First-principles data

TaN [P-62m] by GGA-PBE => a 5.230 Å, c-axis length 2.924 Å, ρ_calc 14.02 g/cm3, average nearest-neighbor distance 2.094 Å, shortest interatomic contact 2.053 Å; vs experimental value: a = 5.191, c = 2.906 Å (ε, hexagonal), density = 13800 kg/m³ (ε, hexagonal)
TaNbO5 [P2/m], P substituting for O (next to 2 Nb), 1 in 20 by GGA-PBE => a 3.853 Å, unit-cell parameter b 7.759 Å, c-axis length 7.118 Å, mean distance between the dopant and its 2 nearest neighbours 2.294 Å, atomic volume change ΔΩ/Ω0 3.960 %
wurtzite AlN [P63mc], O substituting for N, 6.25% O by GGA-PBEsol => a 3.119 Å, c-axis length 5.017 Å, mean distance between the dopant and its 4 nearest neighbours 1.956 Å, atomic volume change ΔΩ/Ω0 1.004 %
TaZrB2 [R-3m] by GGA-PBE => a 3.344 Å, c-axis length 16.51 Å
2H-SiC [P63mc], In substituting for Si, 1 in 18 by GGA-PBEsol => a 3.100 Å, c-axis length 5.112 Å, mean distance between the dopant and its 4 nearest neighbours 2.134 Å, atomic volume change ΔΩ/Ω0 2.692 %
ordered InP0.5As0.5 [Cm], selenium atom occupying a phosphorus lattice site (SeP), 25% selenium-substituted, -1.5% equibiaxial strain in (10-10) ∥ cubic {211} by GGA-PBEsol => a 7.607 Å, unit-cell parameter b 4.167 Å, c-axis length 7.300 Å, mean distance between the dopant and its 4 nearest neighbours 2.710 Å, atomic volume change ΔΩ/Ω0 2.701 %
ordered Hf0.25Zr0.75N [R-3m], tin atom occupying a zirconium lattice site (SnZr) (site 2 of 2), 1-in-12 replacement by GGA-PBEsol => a 3.224 Å, c-axis length 31.61 Å, mean distance between the dopant and its 6 nearest neighbours 2.330 Å, atomic volume change ΔΩ/Ω0 1.442 %
AuSb2 [Pa-3] by GGA-PBEsol => a 6.671 Å; vs experimental value: a = 6.658 Å (diffraction)
ordered Zr0.5Ti0.5H [Pmmm] by GGA-PBEsol => a 3.025 Å, unit-cell parameter b 3.107 Å, c-axis length 4.767 Å
Sc2GaN3 [P-3m1], In substituting for Sc, 1 in 8 by GGA-PBE => a 3.168 Å, c-axis length 7.645 Å, mean distance between the dopant and its 6 nearest neighbours 2.299 Å, atomic volume change ΔΩ/Ω0 1.183 %
ordered In0.5Al0.5N [P3m1] by GGA-PBE => a 3.336 Å, c-axis length 5.500 Å, ρ_calc 5.318 g/cm3, average nearest-neighbor distance 1.967 Å, average distance from Al to its 4 nearest neighbors 1.971 Å
AgNaN2O4 [Cm] by GGA-PBE => a 8.236 Å, unit-cell parameter b 3.700 Å, c-axis length 8.040 Å, angle between the a and c axes of the conventional cell 97.67 °